formula; space group; case; method; cell volume per atom [Å³/atom]; experiment
LaLuAl2O6; Imm2; (100) in-plane biaxial strain of -0.5%; MACE-MPA-0 (machine-learned potential); 11; -
MgCd5Te6; P3m1; -; PBE+D3(BJ); 34; -
In2PAs; Pmn2_1; -; r2SCAN+D3(BJ)-ATM; 27; -
β′-AgZn; Pm-3m; -; DFT (r2SCAN); 16; volume 15.72 Å³/atom (diffraction)
ZrO2; Pca21; -; MACE-MPA-0 (machine-learned potential); 12; volume 11.28 Å³/atom (diffraction)
HfZrSe4; I-4m2; -; AM05; 26; -
Li2Mg4CoAu; R-3m; -; DFT (PBEsol); 16; -
Si2GeSn; P-4m2; (001) in-plane biaxial strain of +1.5%; DFT (PBE); 25; -